Compound  Space group  System  observed  Functional  Remark  Volume [Å³ per atom]
Fe₂GeMn₂Sc₄Si₃  No. 6  superlattice with 4/4 periodicity  -  DFT (PBEsol)  -  15
vanadium(IV) telluride (VTe₂)  No. 164  -  VTe2 (C2/m): volume = 24.47 Å³/atom (diffraction)  r2SCAN+rVV10  -  26
FeGaMnNi₄Si  No. 99  superlattice with 2/2 periodicity  -  DFT (PBEsol)  -  11
Ca₂CdS₂Se₂Zn  No. 25  superlattice with 1/1 periodicity  -  SOGGA  -  27
AlCu₂O₄Sc  No. 166  superlattice with 1/1 periodicity  -  MACE-MPA-0+D3(BJ) (machine-learned potential)  -  11
CaGeIrPtSi  No. 25  superlattice with 1/1 periodicity  -  DFT (PBEsol)  -  17
BaSrMg2Si2  P4mm  -  -  DFT (r2SCAN)  -  27
C₂NbV  No. 59  superlattice with 2/2 periodicity  -  hybrid DFT (HSE06)  -  10
AlGaIn₂Zr₄  No. 65  superlattice with 1/1 periodicity  -  MACE-MPA-0 (machine-learned potential)  -  21
AlInSe2  P4/mmm  1 + 1 superlattice  -  rSCAN  -  23
MgZn3Hg2TeSSe4  Cm  2 + 2 superlattice  -  PET-OMAD-S (machine-learned potential)  -  25
Ca₃OSn₂Sr₃  No. 156  superlattice with 1/1 periodicity  -  MACE-MPA-0 (machine-learned potential)  -  29
AgCdCuS₄Sn  No. 82  -  -  MACE-MPA-0 (machine-learned potential)  -  24
Fe₂GaNi inverse Heusler alloy  -  -  Fe2GaNi (Fm-3m): volume = 12.07 Å³/atom (diffraction)  PET-OMat-S (machine-learned potential)  -  12
Al₂Mg₄NiPd  No. 187  superlattice with 1/1 periodicity  -  EAM (force field)  -  20
cubic perovskite yttrium monoaluminate  No. 221  -  YAlO3 (P63/mmc): volume = 12.34 Å³/atom (diffraction)  SevenNet-l3i5 (machine-learned potential)  -  10
Al₃CuNi₂  No. 65  -  -  SevenNet-0 (machine-learned potential)  -  13
CuPSr  No. 187  -  -  HSE12  -  21
CrFeInY₂  No. 47  superlattice with 1/1 periodicity  -  hybrid DFT (HSE06)  -  21
CaCu₄O₆Pb  No. 25  superlattice with 1/1 periodicity  -  hybrid DFT (HSE06)  -  13
FeIrRh₆  No. 187  superlattice with 1/1 periodicity  -  DFT (r2SCAN)  doubtful  14
Rb2CuAuC4  P4/mmm  1 + 1 superlattice  -  PBEsol+D3  -  24
Bi₂CoY  No. 129  -  -  MACE-MPA-0 (machine-learned potential)  -  24
LaLuV2O8  P2/c  2 + 2 superlattice  -  DFT (PBEsol)  -  14
CsAg2BrCl2  Cmcm  -  -  SevenNet-l3i5 (machine-learned potential)  -  35
GaLaMgY  No. 99  -  -  DFT (PBEsol)  -  26
GaInLaPd₂Sc  No. 10  superlattice with 1/1 periodicity  -  PET-OMAD-S (machine-learned potential)  -  21
wurtzite gallium monophosphide  -  -  GaP (F-43m): volume = 20.24 Å³/atom (diffraction)  DFT (r2SCAN)  -  20
SnPbTe2  P4/mmm  1 + 1 superlattice  -  DFT (PBEsol)  -  32
AuNiSi₂Zr  No. 119  -  -  DFT (r2SCAN)  -  15
CaLaSe2  P4/mmm  -  -  PET-OMAD-S (machine-learned potential)  -  26
Cr3Si-type trimolybdenum silicide  -  -  volume = 14.61 Å³/atom (diffraction)  PET-OMAD-S (machine-learned potential)  -  14